Calculated properties

With evGW0 from r2SCAN, we obtain for ZnBaOTe in P6_3mc an Eg^dir (evGW₀) of 3.65 eV.

Calculations on pyrochlore Y2Ge2O7 in Fd-3m with evGW0 from r2SCAN yield an Eg^dir (evGW₀) of 6.25 eV.

With evGW0 from r2SCAN, we obtain for BeHgSe2 in I-42d an Eg^dir (evGW₀) of 2.23 eV.

Calculations on Ta2BaO6 in P-31m with evGW0 from r2SCAN yield an Eg^dir (evGW₀) of 7.20 eV. In the lab, Ta2BaO6 (tetragonal, P4/mbm) shows a band gap of 3.8 eV.

With evGW0 from r2SCAN, we obtain for TaAgO3 in R-3c an Eg^dir (evGW₀) of 4.09 eV.

With evGW0 from r2SCAN, we obtain for AlCdAsSe in R3m an Eg^dir (evGW₀) of 2.36 eV.

With evGW0 from r2SCAN, we obtain for hexagonal La2O3 an Eg^dir (evGW₀) of 6.25 eV. Measurements on La2O3 (C-form, Ia-3) find an optical gap of 5.6 eV (film, onset of strong absorption, UV absorption edge).

With evGW0 from r2SCAN, we obtain for rock-salt SrPo an Eg^dir (evGW₀) of 3.20 eV.

Calculations on ordered Hg0.25Zn0.75Te in Pmn2_1 with evGW0 from r2SCAN yield an Eg^dir (evGW₀) of 1.93 eV.

With evGW0 from r2SCAN, we obtain for ZrMgN2 in I4_1/amd an Eg^dir (evGW₀) of 1.73 eV.

Calculations on Ag24TeS7F8 in R3 with evGW0 from r2SCAN yield an Eg^dir (evGW₀) of 1.04 eV.

With evGW0 from r2SCAN, we obtain for ordered CdSn0.5Ge0.5P2 in I-4 an Eg^dir (evGW₀) of 1.45 eV.

Calculations on AlBiS3 in Ama2 with evGW0 from r2SCAN yield an Eg^dir (evGW₀) of 3.45 eV.

Calculations on Mg2HgTe3 in Cc with evGW0 from r2SCAN yield an Eg^dir (evGW₀) of 2.64 eV.

With evGW0 from r2SCAN, we obtain for GaInZnO4 in R3m an Eg^dir (evGW₀) of 3.94 eV. When GaInZnO4 (R-3m) is measured, the band gap is 3.27 eV (powder, optical gap).

Calculations on AgAsO3 in P-1 with evGW0 from r2SCAN yield an Eg^dir (evGW₀) of 3.04 eV.